Calculated properties

Bi2AgRbO4 (C2/m, #12) by HSE06 => calculated band gap 2.90 eV
Sn2PtRhSr(100) surface (P4/nmm, #129) by r2SCAN => E_vac − E_F 3.87 eV
CrNaSe2 (R-3m, #166) by r2SCAN+rVV10 (remark: the magnetic order is undecided) => net magnetization 0.75 μ_B/atom; vs observed: saturation moment per atom = 0.75 μB (single crystal, in a saturating field, 2 K, SQUID magnetometry)
wurtzite indium monoantimonide, In-site Ti by the study of a defect (r2SCAN+rVV10, against HSE06's band edges) => formation energy of the defect with the Fermi level at mid-gap, under growth conditions that favour it 1.53 eV
Zr5N6 (C2/m, #12) by r2SCAN => particle elongation (Gibbs–Wulff construction) 1.02, ECS flatness 1.01, proportion of the equilibrium particle surface occupied by the dominant facet type 65 %, area-weighted mean surface energy from the Wulff construction 1.32 J/m2, nanoparticle formation energy (size 5 nm) -1.680 eV atom⁻¹, particle sphericity from the Wulff construction 0.82
Ti4Ta2Nb5 (P-1), (131) surface by r2SCAN => E_vac − E_F 3.51 eV
ordered Hf0.5Zr0.5O2 (P-1, #2) by r2SCAN => calculated band gap 4.31 eV
PdMo7Se16 (P1) by r2SCAN+rVV10 => density 6.73 g/cm3, E_compound − E_competing phases 104 meV/atom, atomization energy per atom 4.33 eV atom⁻¹
PbSi53 (F-43m, #216) by HSE06 => density 2.56 g/cm3, E_compound − E_competing phases 27 meV/atom
Ag2CdSiTe4 (I-42m), (103) surface by r2SCAN+rVV10 => surface energy per unit area 0.44 J/m2
TiMn2S6 (P-3m1, #164) by r2SCAN+rVV10 (remark: the magnetic order is undecided) => net magnetization 0.67 μ_B/atom
Sc3IrO (Cmcm), (132) surface by r2SCAN => E_vac − E_F 3.21 eV